Computed values

## ordered W0.25Mo0.75S2 (#187)
PBE+D3(BJ) results
a: 3.151 angstrom
lattice parameter c: 24.21 angstrom
mass density: 5.811 g cm⁻³
average distance from each atom to its closest neighbor: 2.402 angstrom
shortest Mo nearest-neighbour distance: 2.400 angstrom
longest Mo–neighbour distance in the first coordination sphere: 2.400 angstrom

## V2FeB2 (#26)
PBE results
a: 3.058 angstrom
b: 5.541 angstrom
lattice parameter c: 5.561 angstrom

## MnPtNi6 (P4/mmm), +2% uniaxial strain along [110]
PBEsol results
a: 3.591 angstrom
lattice parameter c: 7.026 angstrom
mass density: 11.04 g cm⁻³
average distance from each atom to its closest neighbor: 2.484 angstrom
shortest Ni nearest-neighbour distance: 2.474 angstrom
longest Ni–neighbour distance in the first coordination sphere: 2.563 angstrom

## BaSr2Mn3O9 (#194)
PBE+U results
a: 5.558 angstrom
lattice parameter c: 13.74 angstrom

## TiNbGe2Si2 (F222), +1% uniaxial strain along [010]
PBEsol results
a: 4.883 angstrom
b: 8.514 angstrom
lattice parameter c: 8.661 angstrom
mass density: 6.312 g cm⁻³
average distance from each atom to its closest neighbor: 2.571 angstrom
shortest Ge nearest-neighbour distance: 2.555 angstrom

## trigonal Li2ZrF6, (0001) in-plane biaxial strain of -0.5%
PBEsol results
a: 4.948 angstrom
lattice parameter c: 4.655 angstrom
mass density: 3.686 g cm⁻³
average distance from each atom to its closest neighbor: 2.012 angstrom
shortest F nearest-neighbour distance: 2.011 angstrom
longest F–neighbour distance in the first coordination sphere: 2.018 angstrom
measured: unstrained Li2ZrF6 (P-31m): a = 4.98, c = 4.66 Å

## Ba2ZrSnO6 (#225)
PBE results
a: 8.406 angstrom
mass density: 6.492 g cm⁻³
average distance from each atom to its closest neighbor: 2.273 angstrom
shortest Ba nearest-neighbour distance: 2.972 angstrom
longest Ba–neighbour distance in the first coordination sphere: 2.972 angstrom

## SbNbP2Br2 (#187)
PBE+D3(BJ) results
a: 3.307 angstrom
lattice parameter c: 13.46 angstrom
mass density: 5.685 g cm⁻³
average distance from each atom to its closest neighbor: 2.693 angstrom

## Er3Co5Ni6B4 (#191)
PBE results
a: 4.953 angstrom
lattice parameter c: 9.970 angstrom

## WFeCo2P2 (#26), (001) in-plane biaxial strain of -4.5%
PBE results
a: 3.436 angstrom
b: 6.363 angstrom
lattice parameter c: 6.152 angstrom
mass density: 10.36 g cm⁻³
average distance from each atom to its closest neighbor: 2.202 angstrom
shortest Co nearest-neighbour distance: 2.104 angstrom

## Heusler Co2MnGa (Fm-3m), at 8 GPa
PBEsol results
a: 5.570 angstrom
mass density: 9.323 g cm⁻³
average distance from each atom to its closest neighbor: 2.412 angstrom
shortest Mn nearest-neighbour distance: 2.412 angstrom
longest Mn–neighbour distance in the first coordination sphere: 2.412 angstrom
ΔV/V0: -3.322 %
measured: Co2MnGa (L21 full Heusler, Fm-3m) at ambient pressure: a = 5.77 Å (300 K, powder XRD)

## Co2PCl (#156)
PBEsol results
a: 3.006 angstrom
lattice parameter c: 7.172 angstrom
mass density: 5.453 g cm⁻³
average distance from each atom to its closest neighbor: 2.177 angstrom

## ordered Si0.5Ge0.5 (#13)
PBE results
a: 2.773 angstrom
b: 7.120 angstrom
lattice parameter c: 3.780 angstrom
mass density: 4.826 g cm⁻³
average distance from each atom to its closest neighbor: 2.535 angstrom
lattice angle β of the conventional cell: 111.7 degrees

## MnFe5Se6 (#164), (0001) in-plane biaxial strain of -1.2%
LDA results
a: 3.442 angstrom
lattice parameter c: 15.69 angstrom
mass density: 8.338 g cm⁻³
average distance from each atom to its closest neighbor: 2.368 angstrom
shortest Se nearest-neighbour distance: 2.350 angstrom
longest Se–neighbour distance in the first coordination sphere: 2.456 angstrom

## IrCoAl2 (#225)
PBEsol results
a: 5.848 angstrom
mass density: 10.13 g cm⁻³
average distance from each atom to its closest neighbor: 2.532 angstrom

## NbMo (Cmmm), +3% biaxial strain in the (100) plane
PBEsol results
a: 3.126 angstrom
b: 4.683 angstrom
lattice parameter c: 4.615 angstrom
mass density: 9.283 g cm⁻³
average distance from each atom to its closest neighbor: 2.787 angstrom
shortest Nb nearest-neighbour distance: 2.787 angstrom

## CuSn3O4 (#99), 3 GPa
PBE results
a: 5.398 angstrom
lattice parameter c: 4.554 angstrom
mass density: 6.053 g cm⁻³
average distance from each atom to its closest neighbor: 2.062 angstrom
mean bond length between the Cu site and its 4 nearest neighbours: 1.959 angstrom

## CrBr3 (#148), (0001) in-plane biaxial strain of -1.5%
rev-vdW-DF2 results
a: 6.227 angstrom
lattice parameter c: 18.35 angstrom
mass density: 4.716 g cm⁻³
average distance from each atom to its closest neighbor: 2.493 angstrom
shortest Cr nearest-neighbour distance: 2.493 angstrom
longest Cr–neighbour distance in the first coordination sphere: 2.495 angstrom
measured: unstrained CrBr3 (BiI3 type, rhombohedral, R-3): a = 6.26, c = 18.2 Å (hexagonal axes); unstrained CrBr3 (hexagonal, R-3): density 4.68 g/cm³ (298 K)

## Ti2CSi (#166)
PBEsol results
a: 3.026 angstrom
lattice parameter c: 19.32 angstrom
mass density: 4.417 g cm⁻³
average distance from each atom to its closest neighbor: 2.250 angstrom
shortest Si nearest-neighbour distance: 2.696 angstrom
longest Si–neighbour distance in the first coordination sphere: 3.026 angstrom

## GeSi3O8 (Immm), +0.75% biaxial strain in the (001) plane
PBEsol results
a: 5.506 angstrom
b: 6.040 angstrom
lattice parameter c: 6.029 angstrom
mass density: 4.719 g cm⁻³
average distance from each atom to its closest neighbor: 1.788 angstrom
shortest Si nearest-neighbour distance: 1.775 angstrom

## ordered Ge1.5Si1.5N4 (#6), (010) in-plane biaxial strain of -0.8%
PBEsol results
a: 7.759 angstrom
b: 3.007 angstrom
lattice parameter c: 7.784 angstrom
mass density: 4.367 g cm⁻³
average distance from each atom to its closest neighbor: 1.763 angstrom
shortest Ge nearest-neighbour distance: 1.795 angstrom

## TiMoCo (Ima2), +1.2% biaxial strain in the (100) plane
PBEsol results
a: 4.749 angstrom
b: 5.913 angstrom
lattice parameter c: 5.944 angstrom
mass density: 8.069 g cm⁻³
average distance from each atom to its closest neighbor: 2.474 angstrom
shortest Mo nearest-neighbour distance: 2.524 angstrom

## Mg4S2SeTe (#156), (0001) in-plane biaxial strain of -1.5%
PBE results
a: 4.152 angstrom
lattice parameter c: 13.97 angstrom
mass density: 2.928 g cm⁻³
average distance from each atom to its closest neighbor: 2.518 angstrom
shortest Te nearest-neighbour distance: 2.706 angstrom
longest Te–neighbour distance in the first coordination sphere: 2.801 angstrom

## Sn2Ge3SiN8 (#5), (001) in-plane biaxial strain of +3.6%
PBE results
a: 10.35 angstrom
b: 7.208 angstrom
lattice parameter c: 7.110 angstrom
mass density: 5.407 g cm⁻³
average distance from each atom to its closest neighbor: 1.870 angstrom
shortest Si nearest-neighbour distance: 1.792 angstrom